Computed values

| formula | space group | system | method | remark | highest zone-center phonon frequency [cm-1] | experiment |
|---|---|---|---|---|---|---|
| SnSi4C5 | P3m1 | - | DFT (PBE) | without LO-TO splitting | 904 | - |
| AgCu2Bi | F-43m | on the lattice of AgCu2Sn | DFT (PBEsol) | without LO-TO splitting | 158 | - |
| GeSi₃Sn₂ | Imm2, no. 44 | - | GFN1-xTB (tight binding) | without LO-TO splitting | 442 | - |
| B2 ErMg | - | - | PET-OMat-S (machine-learned potential) | without LO-TO splitting | 214 | - |
| anatase-type zirconia | I4₁/amd, no. 141 | - | rev-vdW-DF2 | without LO-TO splitting | 611 | ZrO2 (monoclinic, P21/c): highest zone-centre phonon = 753 cm⁻¹ (powder, Raman spectroscopy) |
| B2 RuTi | Pm3̄m, no. 221 | 1.5 GPa | DFT (PBEsol) | without LO-TO splitting | 235 | - |
| KLiTe | P4/nmm, no. 129 | - | DFT (PBE) | without LO-TO splitting | 325 | - |
| Ba₃Hf₂O₉Zr | P3̄m1, no. 164 | - | MACE-MPA-0 (machine-learned potential) | without LO-TO splitting | 746 | - |
| PbSeSnTe | R3m, no. 160 | 3 GPa | DFT (PBEsol) | without LO-TO splitting | 132 | - |
| CaNb₂O₆Sr | P4/mmm, no. 123 | - | MACE-MPA-0 (machine-learned potential) | without LO-TO splitting | 619 | - |
| bismuth antimonide | R3m, no. 160 | +3% (112̄0) biaxial strain | PET-OMat-S (machine-learned potential) | without LO-TO splitting | 108 | - |
| rock-salt indium arsenide | Fm3̄m, no. 225 | - | DFT (PBEsol) | without LO-TO splitting | 122 | InAs (F-43m): highest zone-centre phonon = 214.8 cm⁻¹ |
| magnesium fluoride | P3̄m1, no. 164 | - | PBE+D3(BJ) | without LO-TO splitting | 400 | MgF2 (P42/mnm): highest zone-centre phonon = 515 cm⁻¹ (polarized Raman scattering at room temperature) |
| IrNi₂PdSi₄ | Pm, no. 6 | - | SevenNet-l3i5 (machine-learned potential) | without LO-TO splitting | 370 | - |
| In₃LiO₂ | R3̄m, no. 166 | - | DFT (PBEsol) | without LO-TO splitting | 832 | - |
| BaSrHfPbO6 | F-43m | - | MACE-MPA-0 (machine-learned potential) | without LO-TO splitting | 748 | - |
| rock-salt MgS | Fm-3m | - | DFT (PBE) | without LO-TO splitting | 224 | highest zone-centre phonon = 240 cm⁻¹ (infrared spectroscopy) |
| tantalum monoboride | Fm3̄m, no. 225 | in the unit cell of TaC | WC | without LO-TO splitting | 673 | - |
| zinc-blende GeSi | - | (110) in-plane biaxial strain of +3.6%, no out-of-plane cell relaxation | GFN1-xTB (tight binding) | without LO-TO splitting | 297 | Si0.5Ge0.5 (diamond-type random alloy, Fd-3m): highest zone-centre phonon = 490 cm⁻¹ (film, 300 K, Raman scattering) |
| gold(III) selenide | Fdd2, no. 43 | - | MACE-MPA-0 (machine-learned potential) | without LO-TO splitting | 204 | - |
| Hf2GeSiO8 | Cmm2 | - | MACE-MPA-0 (machine-learned potential) | without LO-TO splitting | 829 | - |
| Na₂Pt | P6₃/mmc, no. 194 | +0.5% (101̄0) biaxial strain | DFT-LDA | without LO-TO splitting | 244 | - |
| Be₄CdS₅ | R3m, no. 160 | - | PET-MAD-S 1.6 (machine-learned potential) | without LO-TO splitting | 658 | - |
| S₈TaW₃ | Pmm2, no. 25 | - | GFN1-xTB (tight binding) | without LO-TO splitting | 447 | - |